- CoPtRuO6 (space group P-31c): r²SCAN+U (remark: may be too low, without LO-TO splitting) high-frequency edge of the phonon DOS 626 1/cm
- SrVHTeO6 (space group P21/c): r2SCAN meta-GGA high-frequency edge of the phonon DOS 3203 1/cm, highest zone-center longitudinal optical phonon frequency 3203 1/cm, phonon band centre 482 1/cm, Debye temp. (from avg. phonon frequency) 925 K, largest phonon band gap 1911 1/cm, zero-point energy 89.7 meV/atom
- Na2Cd3Br8 (space group C2/m): r²SCAN+rVV10 high-frequency edge of the phonon DOS 203 1/cm, highest zone-center longitudinal optical phonon frequency 203 1/cm, phonon band centre 105 1/cm, Debye temp. (from avg. phonon frequency) 202 K, largest phonon band gap 0 1/cm, zero-point energy 19.6 meV/atom
- NdAuGe (space group P6_3mc): r2SCAN meta-GGA high-frequency edge of the phonon DOS 218 1/cm, phonon band centre 111 1/cm, Debye temp. (from avg. phonon frequency) 214 K, largest phonon band gap 42 1/cm, zero-point energy 20.7 meV/atom, specific heat c_v at 298 K 0.176 kJ/(kg K)
- InWO4F (space group C2/m): r2SCAN meta-GGA high-frequency edge of the phonon DOS 1031 1/cm, highest zone-center longitudinal optical phonon frequency 1029 1/cm
- ZrNiGe (space group Pnma): r2SCAN meta-GGA (remark: may be too low, without LO-TO splitting) high-frequency edge of the phonon DOS 284 1/cm
- Ni3RhAl4 (space group P4/mmm): r2SCAN meta-GGA high-frequency edge of the phonon DOS 402 1/cm, phonon band centre 238 1/cm, Debye temp. (from avg. phonon frequency) 456 K, largest phonon band gap 45 1/cm, zero-point energy 44.2 meV/atom, specific heat c_v at 298 K 0.457 kJ/(kg K)
- orthorhombic Eu2TiO5: r2SCAN meta-GGA high-frequency edge of the phonon DOS 851 1/cm, highest zone-center longitudinal optical phonon frequency 851 1/cm, phonon band centre 329 1/cm, Debye temp. (from avg. phonon frequency) 631 K, largest phonon band gap 64 1/cm, zero-point energy 61.2 meV/atom
- half-Heusler MgCuSb: r2SCAN meta-GGA high-frequency edge of the phonon DOS 273 1/cm, phonon band centre 159 1/cm, Debye temp. (from avg. phonon frequency) 304 K, largest phonon band gap 44 1/cm, zero-point energy 29.5 meV/atom, specific heat c_v at 298 K 0.338 kJ/(kg K)
- Rb2Se2 (space group P-62m): r²SCAN+rVV10 high-frequency edge of the phonon DOS 272 1/cm, phonon band centre 91 1/cm, Debye temp. (from avg. phonon frequency) 174 K, largest phonon band gap 120 1/cm, zero-point energy 16.9 meV/atom, specific heat c_v at 298 K 0.297 kJ/(kg K)
- B2SO6 (space group Ibam): r2SCAN meta-GGA high-frequency edge of the phonon DOS 1470 1/cm, highest zone-center longitudinal optical phonon frequency 1470 1/cm, phonon band centre 638 1/cm, Debye temp. (from avg. phonon frequency) 1224 K, largest phonon band gap 81 1/cm, zero-point energy 118.6 meV/atom
- CsRb3Mg2Pb2 (space group Pm): r2SCAN meta-GGA (remark: may be too low, without LO-TO splitting) high-frequency edge of the phonon DOS 284 1/cm
- Sr2SnSbAs (space group P2_1/m): r²SCAN+rVV10 high-frequency edge of the phonon DOS 207 1/cm, highest zone-center longitudinal optical phonon frequency 207 1/cm, phonon band centre 111 1/cm, Debye temp. (from avg. phonon frequency) 213 K, largest phonon band gap 0 1/cm, zero-point energy 20.7 meV/atom
- MnAsSe4 (space group C2/m): r²SCAN+rVV10 high-frequency edge of the phonon DOS 297 1/cm, phonon band centre 155 1/cm, Debye temp. (from avg. phonon frequency) 298 K, largest phonon band gap 0 1/cm, zero-point energy 28.9 meV/atom, specific heat c_v at 298 K 0.318 kJ/(kg K)
- Sr2MnO4 (space group I4/mmm): r²SCAN+U high-frequency edge of the phonon DOS 783 1/cm, highest zone-center longitudinal optical phonon frequency 695 1/cm, phonon band centre 316 1/cm, Debye temp. (from avg. phonon frequency) 606 K, largest phonon band gap 0 1/cm, zero-point energy 58.7 meV/atom
- (C10H10N2I)(PF6) (space group C2/m): r²SCAN+rVV10 (remark: has imaginary modes) high-frequency edge of the phonon DOS 3233 1/cm
- LiUO2(PO4)·4H2O (space group P4/n): r²SCAN+rVV10 high-frequency edge of the phonon DOS 3549 1/cm, highest zone-center longitudinal optical phonon frequency 3547 1/cm, phonon band centre 908 1/cm, Debye temp. (from avg. phonon frequency) 1741 K, largest phonon band gap 1627 1/cm, zero-point energy 168.8 meV/atom
- AgCu2AsS4 (space group I-42m): r2SCAN meta-GGA high-frequency edge of the phonon DOS 365 1/cm, highest zone-center longitudinal optical phonon frequency 357 1/cm, phonon band centre 186 1/cm, Debye temp. (from avg. phonon frequency) 357 K, largest phonon band gap 43 1/cm, zero-point energy 34.6 meV/atom
- GeTe (space group Pnma): r²SCAN+rVV10 high-frequency edge of the phonon DOS 189 1/cm, phonon band centre 111 1/cm, Debye temp. (from avg. phonon frequency) 214 K, largest phonon band gap 39 1/cm, zero-point energy 20.7 meV/atom, specific heat c_v at 298 K 0.242 kJ/(kg K) [measured: GeTe (R3m): Debye temperature = 166 K (calorimetric, from liquid-helium-range heat capacity)]
- Li2WO4 (space group R-3): r2SCAN meta-GGA high-frequency edge of the phonon DOS 958 1/cm, phonon band centre 407 1/cm, Debye temp. (from avg. phonon frequency) 780 K, largest phonon band gap 289 1/cm, zero-point energy 75.6 meV/atom, specific heat c_v at 298 K 0.480 kJ/(kg K) [measured: Debye temperature = 172 K (effective value from 183W recoil-free fraction, anhydrous, Mössbauer recoil-free fraction)]
- MgNi2O4 (space group I4_1/a): r²SCAN+U high-frequency edge of the phonon DOS 694 1/cm, highest zone-center longitudinal optical phonon frequency 684 1/cm, phonon band centre 405 1/cm, Debye temp. (from avg. phonon frequency) 777 K, largest phonon band gap 0 1/cm, zero-point energy 75.3 meV/atom
- KNaNbOF5 (space group P4/nmm): r2SCAN meta-GGA high-frequency edge of the phonon DOS 1012 1/cm, highest zone-center longitudinal optical phonon frequency 1012 1/cm, phonon band centre 264 1/cm, Debye temp. (from avg. phonon frequency) 506 K, largest phonon band gap 344 1/cm, zero-point energy 49.0 meV/atom
- Ca5In2Sb6 (space group Pbam): r²SCAN+rVV10 high-frequency edge of the phonon DOS 224 1/cm, highest zone-center longitudinal optical phonon frequency 223 1/cm, phonon band centre 123 1/cm, Debye temp. (from avg. phonon frequency) 236 K, largest phonon band gap 0 1/cm, zero-point energy 22.8 meV/atom
- Na3CoO3 (space group P-1): r²SCAN+U high-frequency edge of the phonon DOS 715 1/cm, highest zone-center longitudinal optical phonon frequency 713 1/cm, phonon band centre 285 1/cm, Debye temp. (from avg. phonon frequency) 547 K, largest phonon band gap 69 1/cm, zero-point energy 53.0 meV/atom
- La2(HPO3)3·2H2O (space group P-1): r2SCAN meta-GGA high-frequency edge of the phonon DOS 3781 1/cm, highest zone-center longitudinal optical phonon frequency 3781 1/cm, phonon band centre 778 1/cm, Debye temp. (from avg. phonon frequency) 1492 K, largest phonon band gap 787 1/cm, zero-point energy 144.6 meV/atom
- AgScF4 (space group P21/c): r2SCAN meta-GGA high-frequency edge of the phonon DOS 630 1/cm, highest zone-center longitudinal optical phonon frequency 630 1/cm, phonon band centre 236 1/cm, Debye temp. (from avg. phonon frequency) 454 K, largest phonon band gap 0 1/cm, zero-point energy 44.0 meV/atom
- Sc4N2S3 (space group C2/m): r2SCAN meta-GGA high-frequency edge of the phonon DOS 794 1/cm, highest zone-center longitudinal optical phonon frequency 794 1/cm, phonon band centre 301 1/cm, Debye temp. (from avg. phonon frequency) 578 K, largest phonon band gap 71 1/cm, zero-point energy 56.0 meV/atom
- Sr3Mn2WO9 (space group P-3m1): r²SCAN+U (remark: has imaginary modes; may be too low, without LO-TO splitting) high-frequency edge of the phonon DOS 870 1/cm
- MgSiO3 (space group Pbcn): r2SCAN meta-GGA high-frequency edge of the phonon DOS 1159 1/cm, phonon band centre 496 1/cm, Debye temp. (from avg. phonon frequency) 952 K, largest phonon band gap 138 1/cm, zero-point energy 92.3 meV/atom, specific heat c_v at 298 K 0.803 kJ/(kg K) [measured: MgSiO3 (Pbca): Debye temperature = 732 K (single crystal, from elastic constants, mean sound speed from measured single-crystal elastic constants)]
- Nd2MgCu2 (space group P4/mbm): r2SCAN meta-GGA high-frequency edge of the phonon DOS 198 1/cm, phonon band centre 115 1/cm, Debye temp. (from avg. phonon frequency) 220 K, largest phonon band gap 0 1/cm, zero-point energy 21.3 meV/atom, specific heat c_v at 298 K 0.275 kJ/(kg K)
- SrPbCdO2Br2 (space group Cm): r2SCAN meta-GGA high-frequency edge of the phonon DOS 558 1/cm, highest zone-center longitudinal optical phonon frequency 558 1/cm, phonon band centre 176 1/cm, Debye temp. (from avg. phonon frequency) 337 K, largest phonon band gap 84 1/cm, zero-point energy 32.7 meV/atom
- LiBeN (space group P21/c): r2SCAN meta-GGA high-frequency edge of the phonon DOS 1145 1/cm, highest zone-center longitudinal optical phonon frequency 1145 1/cm, phonon band centre 547 1/cm, Debye temp. (from avg. phonon frequency) 1050 K, largest phonon band gap 0 1/cm, zero-point energy 101.8 meV/atom